As measured, CdCO3 (R-3c) has a volume of 11.39 Å³/atom (diffraction). otavite (CdCO3) [R-3c] was studied in SevenNet-l3i5 (machine-learned potential), where its V/N equals 12.1 Å3/atom.
Within DFT (PBEsol), high-temperature tetragonal niobium oxide phosphate (remark: doubtful) is found to have a reciprocal of the direction-averaged inverse hole effective mass of 1.975 m0.
Experimentally, unstrained SiO2 (P6222) has a volume of 13.23 Å³/atom (diffraction). Within non-SCC DFTB (tight binding), hexagonal silicon dioxide [P6422] (-0.8% biaxial strain parallel to (0001)) is found to have a V/N of 12.9 Å3/atom.
MgIn2O4 [Imma] was studied in vdW-DF, where its V/N equals 13.6 Å3/atom.
As measured, GaAs (F-43m) has a Young's modulus of 119 GPa (single crystal). As measured, GaAs (zincblende, F-43m) has a shear modulus of 48.8 GPa (isotropic polycrystal average). hexagonal gallium(III) arsenide [P63/mmc] was studied in GFN1-xTB (tight binding), where its Hill-averaged shear modulus GH equals 15.26 GPa, its Young's modulus E in the Hill approximation equals 42.47 GPa and its energy relative to wurtzite equals 251.5 meV/atom.
Within DFT (PBEsol), SbAlP2 [Cm] is found to have an effective mass of electrons of 0.25 m0.
Within PW91, orthorhombic intermetallic MnCoNi2 [Pmmm] (-2.4% biaxial strain parallel to (001)) (remark: not the ground state) is found to have a density of states within about 0.2 eV of the Fermi energy of 1.282 states/eV per atom, a mean Fermi velocity ⟨vF⟩ of 2.014 10⁵ m/s, a spin polarization ratio near the Fermi energy of 7.18 % and a largest atomic spin magnetic moment of 2.418 Bohr magnetons.
Ti2InC [P63/mmc] (at 3 GPa) was studied in DFT (PBEsol) (remark: without LO-TO splitting), where its top zone-centre optical mode equals 664 cm-1.
Within DFT (PBEsol), cubic cesium sodium indium chloride [Fm-3m] (-1.6% biaxial strain parallel to (001)) is found to have a V/N of 28.2 Å3/atom.
Within PBE+U, triclinic RbVI2O8 [P-1] is found to have a V/N of 17.6 Å3/atom.
Within SevenNet-0+D3(BJ) (machine-learned potential), rhombohedral lanthanum scandium aluminum oxide LaScAl2O6 [R32] is found to have an E_form of -3.34 eV per atom.
Within PET-OMAD-S+D3(BJ) (machine-learned potential), trigonal Al4TeSeS2 [P3m1] is found to have a compression modulus of 36 GPa.
Within DFT (PBEsol), cubic strontium yttrium vanadium oxide Sr2YVO6 [Fm-3m] is found to have an E_form of -3.01 eV per atom.
monoclinic tin sulfide Sn3S2 [P21/m] was studied in DFT (PBE) (remark: doubtful), where its density of states within about 0.2 eV of the Fermi energy equals 0.173 states/eV per atom.
KScCd2F8 [Cm] was studied in WC, where its V/N equals 18.1 Å3/atom.
Y2ScGaN4 [R-3m] was studied in DFT (PBE), where its reciprocal of the direction-averaged inverse hole effective mass equals 0.556 m0, its Hill-averaged shear modulus GH equals 71.16 GPa, its Young's modulus E in the Hill approximation equals 187.6 GPa, its C11 equals 309.3 GPa and its C12 equals 124.2 GPa.
When MoSe2 (2H, P63/mmc) is measured, the band gap is 1.1 eV (bulk, indirect). Within optB88-vdW, 1T-molybdenum(IV) selenide is found to have a calculated bandgap energy of 0.00 eV.
t-elemental selenium (uniaxial [1-100] strain of -3%) was studied in PBE+D3(BJ), where its average transverse strain equals 0.788 %.
TiMnGa2 [Cmmm] (+0.75% biaxial strain in the (001) plane) was studied in DFT (PBEsol), where its cell parameter a equals 5.400 Å, its cell length b equals 10.90 Å, its c-axis length equals 3.849 Å, its mass per unit volume equals 7.106 g/cm³, its ⟨dNN⟩ equals 2.648 Å and its shortest center-to-vertex distance in the Ga coordination polyhedron equals 2.630 Å.
Within DFT (PBEsol), FeCoPtNi [Pmmm] (remark: doubtful: the k-mesh, or the interpolation on it, may be too coarse) is found to have a density of states within about 0.2 eV of the Fermi energy of 0.731 states/eV per atom, a mean Fermi velocity ⟨vF⟩ of 3.662 10⁵ m/s and a spin polarization ratio near the Fermi energy of -39.56 %.
Experimentally, unstrained Nb2CAs (MAX phase, P63/mmc) has a = 3.31, c = 11.9 Å. Experimentally, unstrained Nb2CAs (P63/mmc) has a density of 8.025 g/cm³ (theoretical density from lattice parameters). Nb2CAs MAX phase (-0.75% biaxial strain parallel to (0001)) was studied in DFT (r2SCAN), where its cell parameter a equals 3.319 Å, its c-axis length equals 11.95 Å, its mass per unit volume equals 7.948 g/cm³, its ⟨dNN⟩ equals 2.335 Å, its shortest center-to-vertex distance in the As coordination polyhedron equals 2.670 Å and its maximum first-shell As–neighbour separation r_max equals 2.670 Å.
tetragonal lead mercury hydride Pb2HgH6 [I4/mmm] was studied in LAK (remark: doubtful: it includes the strain energy of another functional's geometry), where its E_form equals 0.53 eV per atom.
Experimentally, unstrained CdS (wurtzite, P63mc) has a band gap of 2.5 eV (bulk). Within HSE06@PBE, hexagonal cadmium(II) sulfide [P63/mmc] (+3% biaxial strain parallel to (11-20)) is found to have a calculated bandgap energy of 1.05 eV.
BaCaBi [I4/mmm] was studied in DFT (PBE) (remark: without LO-TO splitting), where its top zone-centre optical mode equals 160 cm-1.